First-principles data

## NiIn2 [I4/mcm]
r2SCAN results
N(E) within ~0.4 eV of EF: 0.458 states/eV per atom

## RuB2 [Pmmn], (100) surface, 11.4 Å film
r2SCAN results
N(E) within ~0.2 eV of EF: 0.248 states/eV per atom

## tetragonal PbTiO₃
PET-OMat-S (machine-learned potential) results
remark: doubtful: it relaxed to a cell whose proportions differ from the given one's by over 8%
average volume per atom: 14.0 Å³ per atom
expt.: volume = 12.68 Å³/atom (298 K, diffraction)

## ZnHfO₃ [R3c, no. 161]
WC results
formation energy per atom: -2.65 eV/atom

## Fe [Fm-3m], (001) surface, 8.5 Å film
PBE results
remark: doubtful
electron work function: 4.92 eV
expt.: Fe (bcc, Im-3m): work function = 4.68 eV (single crystal, (001) face)

## ordered Ba₀.₅Ca₀.₅Sb₂ [Pm, no. 6], point defect Bi_{Sb} (site 4 of 4), substituted fraction x = 1/16
MACE-MPA-0 (machine-learned potential) results
substitution energy E_sub: 0.08 eV

## rutile MgF2 [P42/mnm]
PBEsol results
average volume per atom: 11.0 Å³ per atom
expt.: volume = 10.88 Å³/atom (diffraction)

## PtNiGeSi (010) [Pmc2₁, no. 26], 11.9 Å slab
r2SCAN results
DOS(EF): 0.471 states/eV per atom

## TiWN [P3m1], Mn substituting for W, 1 in 9
PBEsol results
unit-cell parameter a: 2.970 Å
unit cell dimension c: 4.635 Å
⟨dNN⟩ (dopant site, 3-fold coordination): 2.032 Å
relative change in mean atomic volume: -0.980 %

## Pb₃GeSi₃C₅ [P3m1, no. 156], point defect V_{Pb}⁰ (site 1 of 3), 36-atom host supercell
PBE results
average outward displacement of the defect's nearest neighbors: 0.039 Å
maximum host-atom displacement Δr_max: 0.158 Å

## ZrN (10-10) [P6₃/mmc, no. 194], 5.5 Å slab
LDA results
electron work function: 3.66 eV
expt.: ZrN (Fm-3m): work function = 3.9 eV

## B2 NiMn [Pm-3m]
revPBE results
N(E) within ~0.2 eV of EF: 0.737 states/eV per atom
spin polarization near the Fermi level: -64.76 %
largest single-site spin moment (m_max): 3.445 Bohr magnetons

## Si3As4 [P-43m]
PET-OMAD-S (machine-learned potential) results
Hill shear modulus: 41.25 GPa
E_VRH: 101.1 GPa
elastic stiffness constant C11: 100.2 GPa
elastic stiffness constant C12: 42.06 GPa
elastic stiffness constant C44: 52.12 GPa
Poisson's ratio (Voigt–Reuss–Hill average): 0.226

## rock-salt LaP (001) [Fm-3m, no. 225], 12.0 Å slab
PBE results
electron work function: 3.62 eV

## ThPdSn [F-43m, no. 216]
PET-OMat-S (machine-learned potential) results
formation energy per atom: -0.88 eV/atom

## Si₇CGe₆ [R3m, no. 160], point defect V_{Si}⁰ (site 3 of 7), 42-atom host supercell
WC results
N(E) within ~0.4 eV of EF: 0.215 states/eV per atom